First-principles data

crystal  symmetry  system  functional  remark  net magnetic moment μ [μB/atom]  measured
MnFe$_2$Co$_3$  P2/m  -  TASK  -  2.3  -
β-TiBr$_3$  -  at 2 GPa  rVV10  doubtful: the k-mesh, or the interpolation on it, may be too coarse  0.0  -
FeCoNiPt  Pmmm  -  MVS  -  1.5  Fe0.25Co0.25Ni0.25Pt0.25 (alloy, Fm-3m): saturation moment per atom 1.464 μB (magnetization isotherm at 50 K)
FeP  I4$_1$md  -  HSE  -  0.9  -
HfVSe2Te2  P2/m  -  rVV10  -  0.2  -
Cu3Ni  Pm-3m  on the lattice of Cu3Al  GGA-PBEsol  -  0.0  -
HfMnPt$_2$  I4/mmm  -  DFT-LDA  -  0.9  -
Gd2ScInO  P4/mmm  -  r²SCAN  not the ground state  3.2  -
Ru$_2$Si$_3$  I4/mmm  -  GGA-PBEsol  -  0.1  -
V2ZrS5Te  P3m1  on the lattice of V2MoS5Te  HISS  -  0.2  -
L12 Fe$_3$Ge  -  +1.6% biaxial strain in the (001) plane, other dimensions held  mBEEF  -  1.9  unstrained Fe3Ge (cubic L1_2 (ε1), Pm-3m): saturation moment per atom 1.65 μB (0 K)
VS2  P63/mmc  on the lattice of NbS2  revTPSS  -  0.3  -
Mg$_5$Gd  P2/m  -  GGA-PBEsol  -  1.3  -
ScCo$_4$Zn  F-43m  +4.5% uniaxial strain along [111], other dimensions held  HSE  -  1.1  -
VAlO$_3$  R-3  -  r²SCAN  -  0.4  -
Zr3FeRh2  P4/mmm  -  TM  -  0.2  -
Cu2CrScO4  P2/m  on the lattice of Cu2CrGaO4  AM05  -  0.0  -
Ti$_2$Cd  P6$_3$/mmc  -  WC  -  0.5  -
WPt$_2$Co  Cmmm  -  HSE  -  0.6  -
MnCo$_3$Al$_2$  P4/mmm  -  TASK  -  0.8  -
BaIrCl$_6$  R-3m  -  SCAN  -  0.1  -
CaRhPtO$_6$  P312  -  r²SCAN  -  0.3  -
L12 CrPt$_3$  Pm-3m  -  rMGGAC  -  0.8  saturation moment per atom 0.545 μB (Cu3Au type, 0 K, ordered state)
FePtCu2  P4mm  on the lattice of FeNiCu2  r2SCAN+rVV10  -  0.8  -